Computed values

r2SCAN+D3(BJ)-ATM gives Cu_Zn in La₂ZnVO₆ [R3̄, #148] (1 out of 4) a net μ_spin per cell of 3 μB and a maximum local spin moment of 0.750 μB.
r2SCAN+rVV10 gives the (100) ScRh₂Si₂ surface [I4/mmm, #139] (3.9 Å slab) a DOS within ~0.2 eV of EF of 0.685 states/eV per atom.
vdW-DF3-opt1 gives the (101) HfV₂Ga₄ surface [I4/mmm, #139] (4.0 Å slab) a calculated VBM–CBM gap of 0.00 eV. Experiment gives bulk HfV2Ga4 (I4/mmm) a band gap of 0 eV (a metal, no gap).
TM gives the (001) Pt₈PdAl₂ surface [C2/m, #12] (11.9 Å slab) (remark: doubtful: it includes the strain energy of another functional's geometry) a γ_surf of 2.37 J m-2.
r²SCAN predicts that the (112̄0) BeCd₄SSe₄ surface [R3m, #160] (4.1 Å slab) has a CBM depth below vacuum of 3.62 eV.
BLYP gives MoGeO₂ [R3̄m, #166] (remark: doubtful: it includes the strain energy of another functional's geometry) a formation energy of -1.22 eV per atom.
HSE06 gives LaIn2ScO6 [P1] a mean atomic volume of 14.0 Å3/atom.
r2SCAN+rVV10 gives alpha-As₂Te₃ a length of lattice vector a of 14.60 Å, a cell length b of 4.023 Å, a lattice constant c of 9.975 Å and a lattice angle β of the conventional cell of 94.86 °. As measured, it has a = 14.4 Å (300 K, on the paper's own axes).
LDA predicts that a neutral O vacancy in Ca2TiO4 [Fddd] (28-atom cell) has a calculated widest DOS gap near the Fermi level EF of 2.618 eV and a calculated ε(lowest unoccupied) − ε(highest occupied) of 0.998 eV.
GGA-PBEsol predicts that Va_Se[0] (site 1 of 5) in a sheet of ordered VSnS₁.₅Se₂.₅ (36-atom supercell) has a work function of 5.41 eV.
vdW-DF2 gives the (101̄0) ScZrIn surface [P6₃/mmc, #194] (8.6 Å slab) (remark: doubtful: it includes the strain energy of another functional's geometry) a γ_surf of 1.08 J m-2.
GGA-PBEsol predicts that As_Se in tetragonal Cu₂CdGeSe₄ (1 out of 16) has an energy of substitution of 0.96 eV.
PET-OMAD-S (machine-learned potential) predicts that RbKAuBr₄ [Pmmm, #47] has a vt (polycrystal) of 1.261 km/s and an elastic Debye temperature θD of 127.9 K.
HISS predicts that the (010) BaSrCdPBi surface [Cmc2₁, #36] (17.0 Å slab) has a calculated VBM–CBM gap of 0.42 eV.
MS2 gives Liᵢ[0] in YGe₂TaO₈ [I4̄, #82] (24-atom cell, chemical potentials of the pure elements) (remark: doubtful: it includes the strain energy of another functional's geometry) a formation energy of 0.23 eV.
HSE06 predicts that Sc₆PtSe₂ [P6̄2m, #189] has a DOS within ~0.4 eV of EF of 0.734 states/eV per atom.
GGA-PBEsol gives the (100) surface of ScRhCu2 [I4/mmm] (3.7 Å film) a DOS within ~0.2 eV of EF of 0.429 states/eV per atom.
HSE12s gives the (112̄0) V₂Ru surface [P3̄m1, #164] (10.3 Å slab) a calculated VBM–CBM gap of 0.00 eV.
HSE06 gives the (010) surface of Sc2Ag2SnS6 [C2/m] (16.7 Å film) a CBM depth below vacuum of 4.05 eV.
r²SCAN gives Va_W[0] (site 1 of 2) in ordered Ta₀.₅Nb₀.₅WSe₄ [P3m1, #156] (36-atom supercell) a DOS within ~0.4 eV of EF of 0.581 states/eV per atom.
GGA-PBEsol gives ordered Cd₀.₂Zn₀.₈S₀.₆Te₀.₄ [Imm2, #44] a calculated VBM–CBM gap of 0.64 eV.
r2SCAN+rVV10 gives Hf_Sr in SrPdZnGa [R3m, #160] (1 out of 8) an energy of substitution of 1.74 eV.
GFN1-xTB (tight binding) gives Yᵢ[0] in Chevrel-phase YMo₆S₈ [R3̄, #148] (30-atom supercell) (remark: doubtful: the average over energy may be far from the value at the Fermi level itself, and can even change the other way) a DOS within ~0.4 eV of EF of 0.340 states/eV per atom.
r²SCAN gives Mg_In[0] in Mg₂NbIn [P4/mmm, #123] (32-atom supercell) a DOS within ~0.4 eV of EF of 0.382 states/eV per atom.
r²SCAN gives the (111) L12 Mn₃Sb surface [Pm3̄m, #221] (6.5 Å slab) an average nearest-neighbor distance ⟨dNN⟩ of 2.672 Å, a vertical distance between the film's topmost and bottommost nuclei of 5.203 Å and a separation of the closest pair of atoms of 2.651 Å.
HISS gives Ge_Mg[0] (14-fold site) in ordered MgRh₂Sn₀.₅Ge₀.₅ [P4/mmm, #123] (32-atom supercell) a DOS within ~0.4 eV of EF of 0.318 states/eV per atom.
GGA-PBEsol predicts that B₄AsP₃ [P4̄3m, #215] (remark: doubtful) has an ε∞ (isotropic average) of 9.541 and a long-wavelength index of refraction (isotropic average) of 3.089.
GGA-PBEsol predicts that Ti₃FeCo₂ [P4/mmm, #123] has a DOS within ~0.4 eV of EF of 0.969 states/eV per atom, a spin polarization near the Fermi level of 16.61 % and a maximum local spin moment of 0.730 μB.
HSE06 gives the (010) ordered Cd₀.₈Zn₀.₂Te surface [Cm, #8] (4.5 Å slab) a γ_surf of 0.19 J m-2.
vdW-DF-cx gives NiCu₄ [I4/mmm, #139] a calculated VBM–CBM gap of 0.00 eV. In the lab, Cu0.8Ni0.2 (alloy) shows a band gap of 0 eV (metallic, no gap).
HSE06 predicts that a (0001)-cut slab of Ag₃Cu (slab thickness of about 9 Å) has a calculated VBM–CBM gap of 0.00 eV.
HSE06 predicts that the (010) TaW₂Mo surface [Immm, #71] (4.5 Å slab) (remark: doubtful: it includes the strain energy of another functional's geometry) has a γ_surf of 3.38 J m-2.